Calculated properties

| crystal | symmetry | case | method | result | observed |
|---|---|---|---|---|---|
| TaHfSe3Te | Pm | - | r2SCAN+rVV10 | unit-cell edge length a 6.341 Å; unit cell dimension b 3.653 Å; cell length c 12.80 Å; theoretical density 8.110 g/cm3; average distance from each atom to its closest neighbor 2.647 Å; ∠(a, c) of the conventional cell 90.11 ° | - |
| Co4Ir3 | R3m | - | GGA-PBEsol | unit-cell edge length a 2.622 Å; cell length c 43.30 Å; theoretical density 15.70 g/cm3; average distance from each atom to its closest neighbor 2.510 Å; shortest Co–neighbor distance in the first coordination shell 2.436 Å; maximum first-shell bond length around cobalt 2.622 Å | - |
| Hf2PbSrO6 | Imm2 | (100)-plane biaxial strain: +1.5% | HSE | unit-cell edge length a 5.733 Å; unit cell dimension b 8.242 Å; cell length c 5.901 Å; theoretical density 8.907 g/cm3; average distance from each atom to its closest neighbor 2.172 Å; shortest O–neighbor distance in the first coordination shell 2.065 Å | - |
| VTi3C2P2 | P-3m1 | +2.4% uniaxial strain parallel to [0001] | r²SCAN | unit-cell edge length a 3.131 Å; cell length c 23.11 Å; theoretical density 4.748 g/cm3; average distance from each atom to its closest neighbor 2.225 Å; shortest V–neighbor distance in the first coordination shell 2.113 Å; maximum first-shell bond length around vanadium 2.113 Å | - |
| TaIrGe | F-43m | - | r²SCAN | unit-cell edge length a 5.984 Å; theoretical density 13.82 g/cm3; average distance from each atom to its closest neighbor 2.591 Å | a = 5.966 Å (cubic half-Heusler (LiAlSi-type), powder XRD) |
| CoO2 | R-3m | - | r2SCAN+D3(BJ) | unit-cell edge length a 2.781 Å; cell length c 13.11 Å; theoretical density 5.159 g/cm3; average distance from each atom to its closest neighbor 1.856 Å | - |
| Bi3NiCo2La9 | P-3m1 | +2.4% uniaxial strain parallel to [1-100] | r²SCAN | unit-cell edge length a 7.665 Å; cell length c 9.312 Å; theoretical density 7.356 g/cm3; average distance from each atom to its closest neighbor 2.793 Å; shortest Co–neighbor distance in the first coordination shell 2.558 Å; maximum first-shell bond length around cobalt 2.869 Å | - |
| Ga5Mn2Sc | I4/mmm | spin polarisation off | GGA-PBEsol | unit-cell edge length a 3.911 Å; cell length c 15.13 Å; theoretical density 7.226 g/cm3; average distance from each atom to its closest neighbor 2.548 Å | - |
| AuPd2Pt | P4/mmm | (001)-plane biaxial strain: +3% | r²SCAN | unit-cell edge length a 2.894 Å; cell length c 7.537 Å; theoretical density 15.91 g/cm3; average distance from each atom to its closest neighbor 2.765 Å; shortest Pd–neighbor distance in the first coordination shell 2.747 Å; maximum first-shell bond length around palladium 2.894 Å | - |
| Ag2Nb5 | I4/mmm | (110)-plane biaxial strain: -1.2% | r²SCAN | unit-cell edge length a 3.362 Å; cell length c 21.84 Å; theoretical density 9.157 g/cm3; average distance from each atom to its closest neighbor 2.777 Å; shortest Ag–neighbor distance in the first coordination shell 2.763 Å; maximum first-shell bond length around silver 3.362 Å | - |
| HfAu3NaTe4 | P-43m | - | HSE | unit-cell edge length a 6.551 Å; theoretical density 7.695 g/cm3; average distance from each atom to its closest neighbor 2.771 Å; shortest Te–neighbor distance in the first coordination shell 2.717 Å; maximum first-shell bond length around tellurium 2.957 Å | - |
| Ni2Sc3Mg | P4/mmm | - | r²SCAN | unit-cell edge length a 3.184 Å; cell length c 10.85 Å; theoretical density 4.176 g/cm3; average distance from each atom to its closest neighbor 2.786 Å | - |
| SbS | P-3m1 | -0.5% biaxial strain in the (0001) plane | r2SCAN+D3(BJ) | unit-cell edge length a 3.933 Å; cell length c 22.90 Å; theoretical density 4.995 g/cm3; average distance from each atom to its closest neighbor 2.730 Å; shortest S–neighbor distance in the first coordination shell 2.663 Å; maximum first-shell bond length around sulfur 2.894 Å | - |
| Al2NiNd | Cmcm | +1% uniaxial strain parallel to [001] | GGA-PBEsol | unit-cell edge length a 4.049 Å; unit cell dimension b 10.37 Å; cell length c 6.980 Å; theoretical density 5.822 g/cm3; average distance from each atom to its closest neighbor 2.525 Å; shortest Al–neighbor distance in the first coordination shell 2.442 Å | - |
| Zr2La2O7 | C2/m | (001)-plane biaxial strain: -3% | HSE | unit-cell edge length a 6.913 Å; unit cell dimension b 9.780 Å; cell length c 5.870 Å; theoretical density 4.864 g/cm3; average distance from each atom to its closest neighbor 2.044 Å; shortest O–neighbor distance in the first coordination shell 1.965 Å | unstrained Zr2La2O7 (pyrochlore, Fd-3m): density = 6 g/cm³ (theoretical density from XRD lattice parameter, X-ray diffraction) |
| Ni7Pd3 | C2/m | - | GGA-PBEsol | unit-cell edge length a 13.01 Å; unit cell dimension b 3.621 Å; cell length c 5.100 Å; theoretical density 10.31 g/cm3; average distance from each atom to its closest neighbor 2.508 Å; ∠(a, c) of the conventional cell 101.8 ° | - |